Computed values

When Ta2GaGe in R3m is calculated with DFT-PBEsol, the density of states within about 0.2 eV of the Fermi level is 0.586 states/eV per atom and the mean Fermi velocity is 5.142 10⁵ m/s.
We ran rev-vdW-DF2 on hexagonal SnSTe in P63mc, no. 186 and found that its density of states within about 0.2 eV of the Fermi level is 0.371 states/eV per atom.
We ran DFT-PBEsol on tetragonal IrRu2Si3 in P4/mmm, no. 123 and found that its density of states within about 0.2 eV of the Fermi level is 0.530 states/eV per atom, its shear modulus (Hill average) is 63.31 GPa, its Young's modulus (Hill average) is 176.3 GPa, its elastic constant C11 is 317.8 GPa, its elastic constant C12 is 295.8 GPa and its elastic constant C13 is 208.0 GPa.
When trigonal Rh2Ru7 in P-31m, no. 162 is calculated with DFT-PBEsol, the density of states within about 0.2 eV of the Fermi level is 0.992 states/eV per atom, the shear modulus (Hill average) is 213.5 GPa, the Young's modulus (Hill average) is 527.0 GPa, the elastic constant C11 is 659.4 GPa, the elastic constant C12 is 189.7 GPa and the elastic constant C13 is 148.9 GPa.
We ran MS-B86bl on tetragonal MoVN in P4/nmm, no. 129 (lattice parameters set to NbMoN values) and found that its density of states within about 0.2 eV of the Fermi level is 0.624 states/eV per atom.
When rhombohedral NiPt in R-3m, no. 166 (lattice parameters set to CuNi values) is calculated with DFT-r2SCAN, the density of states within about 0.2 eV of the Fermi level is 0.670 states/eV per atom, the mean Fermi velocity is 5.784 10⁵ m/s, the spin polarisation near the Fermi level is -56.15 % and the largest spin moment on one atom is 0.792 μB. In the lab, unstrained Ni0.5Pt0.5 (alloy, Fm-3m) shows an ordered moment of 0.28 μB (for Ni, magnetic diffuse neutron scattering).
When orthorhombic VWC2 in Pmm2, no. 25 is calculated with DFT (LDA), the density of states within about 0.2 eV of the Fermi level is 0.719 states/eV per atom and the mean Fermi velocity is 3.109 10⁵ m/s.
When tetragonal PtCaSiGe2 in I4mm, no. 107 (+2.4% equibiaxial strain in (110)) is calculated with PBEsol+SOC, the density of states within about 0.2 eV of the Fermi level is 0.315 states/eV per atom.
When tetragonal AgCuSr2 in P4/mmm, no. 123 is calculated with PBEsol+SOC, the density of states within about 0.2 eV of the Fermi level is 0.798 states/eV per atom and the mean Fermi velocity is 4.622 10⁵ m/s.
When tetragonal AuTi2Hf in P4/mmm, no. 123 (lattice parameters set to HfZr2Au values) is calculated with r2SCAN+SOC, the density of states within about 0.2 eV of the Fermi level is 1.110 states/eV per atom and the mean Fermi velocity is 1.776 10⁵ m/s.
We ran DFT (LDA) on monoclinic ordered Hf0.5Zr0.5SeTe in Pm, no. 6 and found that its density of states within about 0.2 eV of the Fermi level is 0.235 states/eV per atom.
When tetragonal SnAuIn in I4/mmm, no. 139 is calculated with DFT-PBEsol, the density of states within about 0.2 eV of the Fermi level is 0.440 states/eV per atom, the elastic constant C11 is 93.35 GPa, the elastic constant C12 is 67.96 GPa, the elastic constant C13 is 61.50 GPa, the elastic constant C33 is 99.38 GPa and the elastic constant C44 is -1.12 GPa.